Crystal; Space group; Case; Functional; Remark; Result; lab value
B1 PuSb; -; -; GGA-PBEsol; -; "lattice constant a 6.135 Å; density 10.53 g/cm³; mean distance to the nearest neighbour 3.067 Å; shortest distance between two atoms 3.067 Å"; a = 6.24 Å (NaCl type), density = 9.86 g/cm³ (fcc)
tetragonal ScRu₂Ga₂; P4/mbm; neutral Sc_Ga center, 30-atom supercell; r2SCAN+SOC; -; density of states within about 0.4 eV of the Fermi level 0.413 states/eV per atom; -
rhombohedral Ti₃Nb₃Ir₂; R32; neutral V_Nb center, pure-element reservoirs, 32-atom supercell; HSE; doubtful: it includes the strain energy of another functional's geometry; formation energy 3.32 eV; -
monoclinic PtSSe; Cm; -; r2SCAN+D3(BJ); -; volume 20.1 Å³/atom; -
trigonal InSb; P3m1; Te_In center, 1 of 18 replaced; r²SCAN; -; "lattice constant a 4.651 Å; lattice constant c 7.634 Å; mean distance from the doped site to its 4 nearest neighbours 3.054 Å; change in volume per atom 1.549 %"; -
monoclinic Ga₃Al₃P₄As₂; Cm; neutral V_Al center (next to 3 As and 1 P), pure-element reservoirs, 36-atom supercell; GGA-PBEsol; -; formation energy 3.87 eV; -
triclinic Si₂Te₂I; P-1; -; rVV10; -; hole mass (harmonic mean over directions) 0.432 m_e; -
trigonal AgCu₃Al₂ (11-20) surface; P3m1; 4.1 Å slab; GGA-PBEsol; -; density of states within about 0.2 eV of the Fermi level 0.525 states/eV per atom; -
hexagonal YNi₂In (10-10) surface; P6₃/mmc; 3.8 Å slab; GGA-PBEsol; -; density of states within about 0.2 eV of the Fermi level 0.735 states/eV per atom; -
tetragonal Rh₃Ni₂; I4/mmm; Ag_Rh center (next to 4 Ni and 8 Rh), 1 of 15 replaced; HSE; -; density of states within about 0.4 eV of the Fermi level 0.900 states/eV per atom; -
monoclinic Pd₂Au₂Ag₃ (110) surface; C2/m; 11.0 Å slab; HSE; -; work function 4.67 eV; -
triclinic Pb₇S₃Se₃Te; P1; -; r²SCAN; -; "theoretical widest gap near the Fermi level 0.733 eV; theoretical gap between filled and empty levels 0.733 eV"; -
orthorhombic SrPbCa₂Zn₂S₆; Amm2; -; r²SCAN; -; median energy of the optical transitions 5.797 eV; -
monoclinic Cd₅S₂Se₃; Cm; neutral V_Se center (site 1 of 3), 30-atom supercell; GGA-PBEsol; -; "theoretical widest gap near the Fermi level 0.815 eV; theoretical gap between filled and empty levels 0.815 eV"; -
tetragonal NbNi (110) surface; P4/mmm; 3.8 Å slab; HSE; -; theoretical band gap 0.00 eV; -
trigonal Sc₃Ag₄Ge₂; P31m; -; r²SCAN; -; "lattice constant a 6.987 Å; lattice constant c 3.992 Å"; -
tetragonal VSn₂ (101) surface; I4/mcm; 6.2 Å slab; r²SCAN; -; net magnetic moment 0.33 μB/atom; -
tetragonal Sc₅Pd₄Zn (110) surface; P4/mmm; 9.2 Å slab; r²SCAN; -; surface energy 1.31 J/m2; -
tetragonal ZrCuGe (001) surface; P4/nmm; 6.7 Å slab; r²SCAN; -; work function 3.37 eV; -
tetragonal CaAg₄P₂; P4₂/mnm; -; GGA-PBEsol; -; volume 18.0 Å³/atom; -
h-BN; P6₃/mmc; freestanding sheet, layer number N = 1; HSEsol; -; ionization energy 6.65 eV; -
Cs2Rb2RhO4; Cm; -; PBEsol+SOC; -; theoretical band gap 0.40 eV; -
monoclinic Ta₄MoWO₁₂; C2/m; -; r2SCAN+D3(BJ)-ATM; -; net magnetic moment 0.22 μB/atom; -
tetragonal Rb₂LaNb₂O₇Cl; P4/mmm; N_O center (6-fold site), 7.14% N-doped; GGA-PBEsol; doubtful: differences from other cells or methods may come from unequal k-meshes, smearings or other settings; largest spin moment on one atom 0.710 μB; -
monoclinic Y₂CrMoCSi₂ (010) surface; Cm; 7.4 Å slab; GGA-PBEsol; -; theoretical band gap 0.00 eV; -
rhombohedral LuLaO₂; R-3m; neutral Hᵢ center, 28-atom supercell; r2SCAN+D3(BJ)-ATM; -; density of states within about 0.4 eV of the Fermi level 0.222 states/eV per atom; -
rhombohedral Y₄Ir₂Pd (0001) surface; R-3m; 15.6 Å slab; r²SCAN; -; density of states within about 0.2 eV of the Fermi level 0.567 states/eV per atom; -
tetragonal NaZn₇O₈; P-4m2; distant dopant pair; r²SCAN; -; shortest distance between the two Na atoms 4.583 Å; -
monoclinic Ti₇Mn₂; C2/m; -; SevenNet-0 (machine-learned potential); -; bulk modulus 102 GPa; -
orthorhombic SnSi₁₁; C222; neutral Liᵢ center, 48-atom supercell; r²SCAN; -; "theoretical widest gap near the Fermi level 0.622 eV; theoretical gap between filled and empty levels 0.000 eV"; -
tetragonal Nb₅Se₄; I4/m; -; HSEsol; -; theoretical band gap 0.00 eV; band gap = 0 eV (a metal, no gap)
cubic TiNbWAl; F-43m; -; r²SCAN; -; "lattice constant a 6.404 Å; density 8.894 g/cm³; mean distance to the nearest neighbour 2.773 Å; shortest distance between two atoms 2.773 Å"; -